Simulation summary

Compound & Space group & Method & Remark & Formation enthalpy [eV atom⁻¹] & lab value \\
\hline
trigonal C1 Mo1 O1 W1 & P3m1 & GGA-PBEsol & - & -0.31 & - \\
KCoMnAs2 & I-4m2 & GGA-PBE & doubtful: it includes the strain energy of another functional's geometry & -0.37 & - \\
cubic Hf2 O6 Pb1 Sr1 & Fm$\bar{3}$m & MACE-MPA-0 (machine-learned potential) & - & -3.12 & - \\
trigonal Eu2 Ir6 P7 Rh6 & P$\bar{3}$ & PBE+U & - & -0.71 & - \\
CaAl2HfO6 & P4/mmm & GGA-PBEsol & - & -3.05 & - \\
rhombohedral Al1 Bi3 O6 & R3 & PBE+D3(BJ) & doubtful: it includes the strain energy of another functional's geometry & -1.60 & - \\
rhombohedral Co3 Pt1 Si4 & R3 & r²SCAN & doubtful: it includes the strain energy of another functional's geometry & -0.41 & - \\
fluorite-type PtAl$_{2}$ & - & GGA-PBE & - & -0.85 & formation enthalpy = -252 kJ/mol, or -0.8706 eV/atom (quoted from the de Boer and Pretorius compilations) \\
monoclinic C1 O8 Si2 Sn1 & C2 & PW91 & doubtful: it includes the strain energy of another functional's geometry & -1.97 & - \\
Hf3TiO8 & P-4m2 & r2SCAN+rVV10 & - & -3.75 & - \\
orthorhombic Bi3 K4 & Cmcm & r²SCAN & doubtful: it includes the strain energy of another functional's geometry & -0.48 & - \\
B32 NaTl & - & r2SCAN+SOC & - & -0.21 & formation enthalpy = -33.08 kJ/mol (298 K) \\